Relaxed structures from a DFT study of GaP (F-43m) with Mg on 3.12% of the Ga sites (7.7×10²⁰ cm⁻³); periodic array of neutral dopants, at the undoped r2SCAN lattice

They can include metastable forms, forms that only their symmetry keeps from distorting, and reference structures, such as a clean host or a free molecule. Many lattices were held, and may come from another functional.

A doped cell (31 Ga, 1 Mg and 32 P atoms), relaxed in r2SCAN on the undoped crystal's lattice:
64
Lattice="10.904 0 0 0 10.904 0 0 0 10.904" pbc="T T T"
Mg 0 0.003 0.001
Ga 5.455 0.003 0.002
Ga 2.735 2.735 0.027
Ga 0.002 5.456 0.002
Ga 5.452 5.454 0.002
Ga 8.17 8.17 0.022
P 1.419 1.42 1.422
P 6.823 1.366 1.363
P 4.103 4.105 1.369
P 9.543 4.086 1.362
P 1.364 6.825 1.364
P 6.801 6.803 1.367
P 4.084 9.547 1.364
P 9.486 9.485 1.418
Ga 2.735 0.024 2.738
Ga 0.019 2.736 2.736
Ga 5.459 2.726 2.725
Ga 2.724 5.459 2.726
Ga 8.184 5.452 2.724
Ga 5.449 8.184 2.722
Ga 10.886 8.174 2.736
Ga 8.171 10.885 2.732
P 4.104 1.369 4.104
P 9.542 1.362 4.085
P 1.366 4.104 4.103
P 6.82 4.091 4.091
P 4.09 6.819 4.091
P 9.542 6.803 4.103
P 1.365 9.543 4.087
P 6.802 9.542 4.101
Ga 0.001 0.001 5.455
Ga 5.454 0.002 5.453
Ga 2.724 2.725 5.457
Ga 8.183 2.723 5.451
Ga 0.002 5.453 5.454
Ga 5.456 5.456 5.455
Ga 2.724 8.183 5.454
Ga 8.182 8.183 5.451
P 1.364 1.364 6.823
P 6.802 1.366 6.803
P 4.091 4.09 6.818
P 9.541 4.104 6.803
P 1.367 6.801 6.805
P 6.819 6.821 6.818
P 4.104 9.543 6.804
P 9.542 9.542 6.82
Ga 8.171 0.02 8.17
Ga 5.451 2.724 8.184
Ga 10.885 2.736 8.172
Ga 2.725 5.449 8.185
Ga 8.182 5.455 8.181
Ga 0.021 8.169 8.17
Ga 5.454 8.183 8.183
Ga 2.734 10.886 8.173
P 4.084 1.365 9.545
P 9.485 1.419 9.484
P 1.364 4.084 9.546
P 6.802 4.104 9.541
P 4.103 6.804 9.542
P 9.542 6.821 9.543
P 1.418 9.486 9.485
P 6.821 9.543 9.544
Ga 8.172 2.736 10.882
Ga 2.734 8.175 10.885
